Calculated properties

We ran r²SCAN+U on Cr2 F5 (space group No. 12) and found that its volume is 17.5 Å³ per atom. In experiments on Cr2 F5 (C2/c), the volume is 12.85 Å³/atom (diffraction). We ran PBE on B2 La1 Rh3 (space group No. 191) and found that its volume is 13.8 Å³ per atom. In experiments on B2 La1 Rh3 (P6/mmm), the volume is 13.63 Å³/atom (diffraction).